r²SCAN run on trigonal Zn3Zr2TiN6 in P31m, #157 (remark: doubtful) finished: electron effective mass = 1.57 m_e
BEEF-vdW run on FrBe2BO3F2 in R32 finished: theoretical band gap = 5.5 eV
HSE run on trigonal Lu2HfN3 in P-3m1, #164 finished: elastic constant C33 = 436.2 GPa, elastic constant C44 = 175.4 GPa, Poisson's ratio (Hill average) = 0.190, longitudinal speed of sound in a polycrystal = 5.970 km/s, transverse speed of sound in a polycrystal = 3.694 km/s, elastic Debye temperature = 520.5 K
r²SCAN run on monoclinic K2ScSbS4 in P2/m, #10 finished: hole mass (harmonic mean over directions) = 0.631 m_e, highest zone-centre vibration of the computed cell = 292.4 cm⁻¹
GGA-PBEsol run on monoclinic ordered Sc0.5Ga0.25Al0.25N in P2/m, #10 finished: transverse speed of sound in a polycrystal = 5.155 km/s, elastic Debye temperature = 791.0 K
GGA-PBEsol run on tetragonal MoZn2Al in P4/mmm, #123 finished: lowest optical phonon at the zone centre (negative if imaginary) = 169.2 cm⁻¹
HISS run on orthorhombic ordered Cd0.25Hg0.75S0.75Te0.25 in Pmn21, #31 finished: volume = 27 Å³/atom
r²SCAN0 run on rhombohedral ordered In0.6Al0.4As0.2Sb0.8 in R3m, #160 finished: theoretical band gap = 1.2 eV
SevenNet-0 (machine-learned potential) run on rhombohedral bismuth sodium titanate in R3, #146 finished: volume = 12 Å³/atom
r²SCAN run on monoclinic Na2ZnGeSe4 in Pc, #7 finished: formation energy = -0.9 eV/atom
MACE-MPA-0 (machine-learned potential) run on trigonal NaLi2AcP2 in P-3m1, #164 finished: elastic constant C44 = 39.99 GPa, Poisson's ratio (Hill average) = 0.209, longitudinal speed of sound in a polycrystal = 4.787 km/s, transverse speed of sound in a polycrystal = 2.904 km/s, elastic Debye temperature = 348.9 K
DFT-LDA run on MnCu4In in F-43m finished: density of states within about 0.2 eV of the Fermi level = 0.315 states/eV per atom, spin polarisation near the Fermi level = 38.28 %, largest spin moment on one atom = 3.701 μB [expt.: MnCu4In (P63mc): ordered moment = 4.5 μB (for Mn, at 22 K, by neutron diffraction)]
PET-OMAD-S+D3(BJ) (machine-learned potential) run on rhombohedral H3SI in R3m, #160 finished: volume = 16 Å³/atom
r²SCAN run on rhombohedral zinc hexafluorostannate in R-3, #148, +1.5% biaxial strain in the (0001) plane finished: lattice constant a = 5.216 Å, lattice constant c = 13.82 Å, density = 4.561 g/cm³, mean distance to the nearest neighbour = 1.980 Å, shortest distance from Zn to its first shell of neighbours = 2.019 Å, longest distance from Zn to its first shell of neighbours = 2.019 Å [expt.: unstrained ZnSnF6 (R-3): a = 5.216, c = 13.801 Å (diffraction)]
HSE run on cubic ZrAuAl in F-43m, #216 finished: theoretical band gap = 0.9 eV
SevenNet-l3i5 (machine-learned potential) run on monoclinic Cd5HgO6 in C2/m, #12 finished: formation energy = -0.9 eV/atom
GGA-PBEsol run on YSO in Cmce (remark: doubtful) finished: electron effective mass = 0.51 m_e
GGA-PBEsol run on tetragonal Nb2IrCu in P4/mmm, #123, on the lattice of Nb2IrPd finished: density of states within about 0.2 eV of the Fermi level = 0.911 states/eV per atom, mean Fermi velocity = 4.388 10⁵ m/s, Drude plasma energy (mean over directions) = 6.276 eV, Drude plasma energy (in the basal plane) = 6.794 eV, Drude plasma energy (along c) = 5.086 eV, resistivity times mean free path, ρλ (mean over directions) = 6.774 10⁻¹⁶ Ω m²
vdW-DF2 run on tetragonal TaGeSi in P4/mmm, #123 finished: density of states within about 0.2 eV of the Fermi level = 0.314 states/eV per atom
r²SCAN run on hexagonal Mg3Y3CuSi2 in P-62m, #189 finished: lattice constant a = 7.190 Å, lattice constant c = 4.266 Å, density = 3.994 g/cm³, mean distance to the nearest neighbour = 2.837 Å
r²SCAN run on monoclinic Li2InBiTe4 in P2/m, #10 finished: density = 6.139 g/cm³, mean distance to the nearest neighbour = 3.019 Å, lattice constant a = 7.467 Å, lattice constant b = 4.323 Å, lattice constant c = 7.513 Å, β of the conventional cell = 108.9 °
DFT-LDA run on hexagonal Al2NiSi in P63/mmc, #194, on the lattice of Mg2NiSi finished: density of states within about 0.2 eV of the Fermi level = 0.650 states/eV per atom
r²SCAN run on orthorhombic V9Ti2Re in Cmmm, #65, +3% biaxial strain in the (010) plane finished: lattice constant a = 4.379 Å, lattice constant b = 12.49 Å, lattice constant c = 6.216 Å, density = 7.232 g/cm³, mean distance to the nearest neighbour = 2.538 Å, shortest distance from V to its first shell of neighbours = 2.469 Å
RPA@r²SCAN run on tetragonal CdNbPt2 in P4/mmm, #123 finished: formation energy = -0.6 eV/atom